Simulation summary

Task: estimate the r²SCAN+D3(BJ) result for TaMo$_{3}$SSe$_{7}$ in Pm.
Answer: volume 20.5 Å³ per atom

Task: estimate the r²SCAN result for the tantalum aluminum silicide TaAlSi in P3$_{1}$12.
Answer: volume 15.4 Å³ per atom

Task: estimate the HSE06+D3 result for dimorphite (As4S3) in Pnma (at 2 GPa).
Answer: longest distance from S to its first shell of neighbours 2.237 Å and change in volume -16.97 %

Q: What does HISS give for Ca4SbBr5 in C2/m (+3% uniaxial strain along [010])?
A: The computed band gap is 2.64 eV.

Task: estimate the GAM result for Mg$_{4}$STe$_{3}$ in P3m1.
Answer: volume 32.1 Å³ per atom

Q: What does PBEsol give for GaAl$_{4}$As$_{4}$Sb in Imm2 (biaxial ε$_{∥}$ = -0.75%, (001) plane)?
A: The volume is 23.9 Å³ per atom.

Q: What does MACE-MPA-0 (machine-learned potential) give for the vanadium cobalt silicide V$_{3}$Co$_{4}$Si in Pmmm (remark: doubtful: it relaxed to a cell whose proportions differ from the given one's by over 8%; without LO-TO splitting)?
A: The top optical phonon is 405 cm⁻¹.

Q: What does r²SCAN give for monoclinic ZrO$_{2}$ in P2$_{1}$/c?
A: The volume is 11.8 Å³ per atom.
Experimentally, it has a volume of 11.74 Å³/atom (diffraction).

Task: estimate the MEAM (force field) result for the Fe-Co-Mn-Ni compound Fe$_{6}$Co$_{2}$MnNi in P4mm (P4mm configuration, 14% heteroatomic pairs).
Answer: volume 11.7 Å³ per atom

Q: What does optPBE-vdW give for the Ag-Zr-Pd compound AgZrPd$_{2}$ in P6$_{3}$/mmc?
A: The volume is 18.4 Å³ per atom.

Task: estimate the PBEsol result for the zirconium molybdenum nitride Zr$_{4}$MoN$_{4}$ in I4/m (biaxial ε$_{∥}$ = -0.75%, (001) plane).
Answer: density of states within about 0.2 eV of the Fermi level 0.219 states/eV per atom, energy relative to the unstrained cell 2.922 meV/atom and mean in-plane stress, positive in tension -4.885 GPa

Task: estimate the HISS result for the Mn-Pt compound Mn$_{3}$Pt in P6$_{3}$/mmc.
Answer: density of states within about 0.2 eV of the Fermi level 0.442 states/eV per atom